First-principles data

DFT-PBE run on Pb4Sn2S4TeSe (Amm2), +1% biaxial strain in the (001) plane finished: lattice constant a = 6.098 Å, lattice constant b = 6.103 Å, lattice constant c = 19.23 Å, density = 6.500 g/cm³, mean distance to the nearest neighbour = 2.820 Å, shortest distance from Se to its first shell of neighbours = 3.002 Å
DFT-r2SCAN run on HfTa2Ge6 (C222, orthorhombic) finished: lattice constant a = 5.013 Å, lattice constant b = 8.642 Å, lattice constant c = 6.830 Å, density = 10.96 g/cm³, mean distance to the nearest neighbour = 2.676 Å, shortest distance from Hf to its first shell of neighbours = 2.726 Å
DFT (LDA) run on Mn3RhN (Pm-3m, cubic), external pressure of 12 GPa finished: lattice constant a = 3.638 Å, density = 9.714 g/cm³, mean distance to the nearest neighbour = 1.970 Å, shortest distance from Mn to its first shell of neighbours = 1.819 Å, longest distance from Mn to its first shell of neighbours = 1.819 Å, change in volume = -3.216 %
DFT-PBEsol run on Ta2VC3 (Immm, orthorhombic), +1.2% (100) biaxial strain finished: lattice constant a = 3.061 Å, lattice constant b = 4.418 Å, lattice constant c = 9.343 Å, density = 11.80 g/cm³, mean distance to the nearest neighbour = 2.162 Å, shortest distance from C to its first shell of neighbours = 2.152 Å
DFT-PBEsol run on GaAlSb2 (P-4m2) finished: lattice constant a = 4.349 Å, lattice constant c = 6.124 Å, density = 4.877 g/cm³, mean distance to the nearest neighbour = 2.657 Å
PBE+D3(BJ) run on BiAsSb6Se12 (Pm, monoclinic) finished: lattice constant a = 6.960 Å, lattice constant b = 4.006 Å, lattice constant c = 18.81 Å, density = 6.259 g/cm³, mean distance to the nearest neighbour = 2.790 Å, β of the conventional cell = 97.04 °
DFT-PBEsol run on Ba3SnO4, 2D sheet, uniaxial Δa/a_0 = +2%, with a the shortest lattice vector (remark: doubtful) finished: lattice constant a = 4.772 Å
PBE+U run on GdNi2Al3 (P6/mmm, hexagonal) finished: lattice constant a = 9.063 Å, lattice constant c = 4.075 Å
DFT-PBE run on Cu2CoSnSe4 (copper cobalt tin selenide) (C2, monoclinic) finished: lattice constant a = 8.055 Å, lattice constant b = 11.41 Å, lattice constant c = 5.689 Å, density = 5.560 g/cm³, mean distance to the nearest neighbour = 2.429 Å, β of the conventional cell = 134.9 °; vs experiment: Cu2CoSnSe4 (tetragonal, I-42m): density = 5.6699 g/cm³ (calculated from X-ray cell)
PBE+D3(BJ) run on W3MoS8 (Imm2, orthorhombic), ε_[100] = -1%, uniaxial finished: lattice constant a = 3.121 Å, lattice constant b = 24.26 Å, lattice constant c = 5.472 Å, density = 7.246 g/cm³, mean distance to the nearest neighbour = 2.400 Å, shortest distance from S to its first shell of neighbours = 2.396 Å
PBE+U run on ScAg2FeF7 (Imma, orthorhombic) finished: lattice constant a = 7.574 Å, lattice constant b = 10.95 Å, lattice constant c = 7.970 Å
DFT (LDA) run on Cu2In2SSe3 (C2), +1.5% biaxial strain in the (100) plane finished: lattice constant a = 12.50 Å, lattice constant b = 5.719 Å, lattice constant c = 5.729 Å, density = 5.704 g/cm³, mean distance to the nearest neighbour = 2.359 Å, shortest distance from Se to its first shell of neighbours = 2.384 Å
DFT-PBE run on TiSi2C3 (P3m1, trigonal) finished: lattice constant a = 3.165 Å, lattice constant c = 15.73 Å, density = 3.407 g/cm³, mean distance to the nearest neighbour = 1.925 Å
DFT-PBE run on Fe6ZnSi (P2/m), -0.8% uniaxial strain along [100] finished: lattice constant a = 2.498 Å, lattice constant b = 7.762 Å, lattice constant c = 4.973 Å, density = 7.580 g/cm³, mean distance to the nearest neighbour = 2.440 Å, shortest distance from Zn to its first shell of neighbours = 2.470 Å
DFT (LDA) run on ilmenite-type magnesium metagermanate, ε_[11-20] = +1.5%, uniaxial finished: lattice constant a = 4.919 Å, lattice constant c = 13.56 Å, density = 5.030 g/cm³, mean distance to the nearest neighbour = 1.890 Å, shortest distance from Ge to its first shell of neighbours = 1.857 Å, longest distance from Ge to its first shell of neighbours = 1.960 Å; vs experiment: MgGeO3 (ilmenite type, R-3): a = 4.933, c = 13.734 Å (high-pressure phase); unstrained MgGeO3 (ilmenite, R-3): density = 4.97 g/cm³
DFT-PBE run on MgCd3Zn2O6 (Cm, monoclinic), -0.8% (001) biaxial strain finished: lattice constant a = 18.23 Å, lattice constant b = 3.414 Å, lattice constant c = 5.504 Å, density = 5.705 g/cm³, mean distance to the nearest neighbour = 2.059 Å, shortest distance from Zn to its first shell of neighbours = 1.975 Å
DFT-PBEsol run on CoCu2 (I4/mmm), +2% biaxial strain in the (110) plane finished: lattice constant a = 2.447 Å, lattice constant c = 11.25 Å, density = 9.185 g/cm³, mean distance to the nearest neighbour = 2.447 Å, shortest distance from Co to its first shell of neighbours = 2.447 Å, longest distance from Co to its first shell of neighbours = 2.570 Å
DFT-PBEsol run on LiLaSb2 (P4/nmm), -1.5% biaxial strain in the (001) plane finished: lattice constant a = 4.276 Å, lattice constant c = 11.10 Å, density = 6.373 g/cm³, mean distance to the nearest neighbour = 2.957 Å, shortest distance from La to its first shell of neighbours = 3.238 Å, longest distance from La to its first shell of neighbours = 3.633 Å
DFT-r2SCAN run on double perovskite barium magnesium tungstate finished: lattice constant a = 8.114 Å, density = 7.196 g/cm³, mean distance to the nearest neighbour = 2.142 Å; vs experiment: a = 8.101 Å (single crystal, 100 K, single-crystal X-ray diffraction)
DFT-PBEsol run on CeLaRu4 (F-43m) finished: lattice constant a = 7.524 Å, density = 10.65 g/cm³, mean distance to the nearest neighbour = 2.810 Å
PBE+D3(BJ) run on W3MoSe6Te2 (Pm, monoclinic), -0.8% (001) biaxial strain finished: lattice constant a = 5.719 Å, lattice constant b = 3.307 Å, lattice constant c = 13.16 Å, density = 9.184 g/cm³, mean distance to the nearest neighbour = 2.560 Å, shortest distance from Se to its first shell of neighbours = 2.528 Å
DFT-PBE run on Sr2HfZrO6 (P4/mbm, tetragonal) finished: lattice constant a = 5.797 Å, lattice constant c = 8.365 Å, density = 6.391 g/cm³, mean distance to the nearest neighbour = 2.199 Å, shortest distance from Hf to its first shell of neighbours = 2.080 Å, longest distance from Hf to its first shell of neighbours = 2.091 Å
DFT-PBE run on GaBAs2 (P3m1, trigonal) finished: lattice constant a = 3.708 Å, lattice constant c = 12.47 Å, density = 5.152 g/cm³, mean distance to the nearest neighbour = 2.220 Å
DFT-r2SCAN run on ScGa3O6 (Cm, monoclinic), +3% (001) biaxial strain finished: lattice constant a = 11.50 Å, lattice constant b = 3.147 Å, lattice constant c = 6.399 Å, density = 5.257 g/cm³, mean distance to the nearest neighbour = 1.912 Å, shortest distance from O to its first shell of neighbours = 1.844 Å
DFT-PBEsol run on CuGaO2 (copper gallium oxide) (Cmc2_1, orthorhombic), external pressure of 10 GPa finished: lattice constant a = 3.071 Å, lattice constant b = 5.858 Å, lattice constant c = 9.446 Å, density = 6.460 g/cm³, mean distance to the nearest neighbour = 1.850 Å, shortest distance from O to its first shell of neighbours = 1.814 Å; vs experiment: CuGaO2 (R-3m) at ambient pressure: density = 6.034 g/cm³ (X-ray)
DFT-PBE run on rutile ferrous fluoride (P4_2/mnm, tetragonal) finished: lattice constant a = 4.726 Å, lattice constant c = 3.348 Å, density = 4.168 g/cm³, mean distance to the nearest neighbour = 1.996 Å, shortest distance from F to its first shell of neighbours = 1.996 Å, longest distance from F to its first shell of neighbours = 2.148 Å; vs experiment: a = 4.697, c = 3.309 Å (rutile), density = 4.28 g/cm³ (rutile)
DFT-PBEsol run on RbLiTa2O6 (Pmm2, orthorhombic), ε_[100] = +1%, uniaxial finished: lattice constant a = 4.031 Å, lattice constant b = 7.959 Å, lattice constant c = 4.001 Å, density = 7.120 g/cm³, mean distance to the nearest neighbour = 2.031 Å, shortest distance from Li to its first shell of neighbours = 1.990 Å
DFT-PBEsol run on Si2GeO6 (C2, monoclinic) finished: lattice constant a = 8.656 Å, lattice constant b = 4.922 Å, lattice constant c = 5.522 Å, density = 3.174 g/cm³, mean distance to the nearest neighbour = 1.650 Å, β of the conventional cell = 90.65 °
DFT-PBEsol run on AgCuO (Cmme, orthorhombic), ε_[001] = +1%, uniaxial finished: lattice constant a = 5.922 Å, density = 7.066 g/cm³, mean distance to the nearest neighbour = 1.907 Å, shortest distance from Cu to its first shell of neighbours = 1.809 Å, longest distance from Cu to its first shell of neighbours = 1.809 Å, mean transverse strain = -0.356 %
PBE+U run on FeZr2O5 (Cmcm, orthorhombic) finished: lattice constant a = 4.013 Å, lattice constant b = 10.53 Å, lattice constant c = 10.64 Å
DFT-PBE run on Si3Sn (P-4m2, tetragonal), +0.8% (001) biaxial strain finished: lattice constant a = 4.095 Å, lattice constant c = 5.754 Å, density = 3.493 g/cm³, mean distance to the nearest neighbour = 2.464 Å, shortest distance from Sn to its first shell of neighbours = 2.587 Å, longest distance from Sn to its first shell of neighbours = 2.587 Å
DFT-PBE run on Pt2Si3 (P6_3/mmc, hexagonal), +0.8% (0001) biaxial strain finished: lattice constant a = 3.970 Å, lattice constant c = 12.04 Å, density = 9.588 g/cm³, mean distance to the nearest neighbour = 2.487 Å, shortest distance from Si to its first shell of neighbours = 2.442 Å, longest distance from Si to its first shell of neighbours = 2.667 Å; vs experiment: Pt2Si3 (P63/mmc): a = 3.841, c = 11.924 Å (film, X-ray diffraction)